Computed values

With r²SCAN, we obtain for indium [Cmce, #64] a R at λ = 450 nm of 74 %, a R at λ = 550 nm of 77 %, a R at λ = 633 nm of 72 % and a R at λ = 650 nm of 69 %.
With r²SCAN, we obtain for TiV2Mo6 [C2/m] a small-sphere absorption in water over the 400–700 nm range of 10 μm²/μm³ and a small-sphere absorption in water over the 700–1350 nm range of 3.5 μm²/μm³.
With r²SCAN, we obtain for SrFeGe2 [P21/m, #11] a mean Bader charge on strontium atoms of 1.37 e, a mean Bader charge on iron atoms of 0.11 e and a mean Bader charge on germanium atoms of -0.74 e.
Calculations on rock-salt yttrium monosulfide [Fm-3m, #225] with r²SCAN (remark: metallic, and in good metals electrons carry most of the heat) yield an electronic thermal conductivity from the Wiedemann–Franz law at 300 K of 30 W/m-K, a bulk/shear modulus ratio of 2.08, a longitudinal sound velocity of 5.88 km s⁻¹, a transverse elastic wave velocity vt of 3.18 km s⁻¹, a mean acoustic wave velocity of 3.55 km s⁻¹, a θD of 383 K and a minimum lattice contribution to the thermal conductivity of 0.89 W/m-K. Experimentally, it has a longitudinal speed of sound of 5794 m/s (NaCl type, polycrystal), a transverse speed of sound of 3.181 km/s (single crystal, isotropic average of ultrasonic single-crystal elastic constants), a mean speed of sound of 3.546 km/s (single crystal, isotropic average of ultrasonic single-crystal elastic constants) and a Debye temperature of 370 K (from elastic constants, calculated from measured sound velocities, sound velocity).